Calculated properties

## hexagonal Zr₆BSb₂ [No. 189]
DFT-PBEsol results
volume per atom: 20.0 Å³/atom

## hexagonal caesium manganese bromide [No. 194]
HISS results
remark: not the ground state
volume per atom: 33.9 Å³/atom
measured: volume = 32.76 Å³/atom (diffraction)

## triclinic AuN₂Te [No. 2]
rev-vdW-DF2 results
volume per atom: 26.5 Å³/atom

## triclinic TaW [No. 2]
DFT-r2SCAN results
volume per atom: 16.8 Å³/atom

## rhombohedral Co₅Pd₃ [No. 160]
DFT-r2SCAN results
volume per atom: 12.6 Å³/atom

## Fe3Ga2Si4 [Cmcm]
DFT-r2SCAN results
volume per atom: 12.3 Å³/atom

## tetragonal PdCu₈ [No. 139]
EAM (force field) results
volume per atom: 12.2 Å³/atom

## cubic Fr₂NaFeCl₆ [No. 225]
DFT-PBEsol results
volume per atom: 27.6 Å³/atom

## orthorhombic Sc₃GeS₂ [No. 71]
DFT-r2SCAN results
volume per atom: 18.8 Å³/atom

## tetragonal TaAu₅ [No. 123]
DFT-PBEsol results
volume per atom: 17.0 Å³/atom

## PtCoNi2Si2 [P4mm]
DFT-HSE06 results
volume per atom: 11.7 Å³/atom

## Cd3ZnSSe3 [Amm2]
DFT-HSE06 results
volume per atom: 26.6 Å³/atom